[PBEsol] KBiS2 (R-3m): elastic tensor component C33 = 64.50 GPa, elastic tensor component C44 = 26.67 GPa, Poisson's ratio (Voigt–Reuss–Hill average) = 0.254, longitudinal wave speed c_L in a polycrystal = 3.908 km/s, isotropic aggregate V_S = 2.244 km/s, θ_D^el = 248.6 K
[r²SCAN] anti-CdI2-type silver oxide: atomic volume = 14.2 Å3/atom; vs measured: Ag2O (Pn-3m): volume 17.98 Å³/atom (diffraction)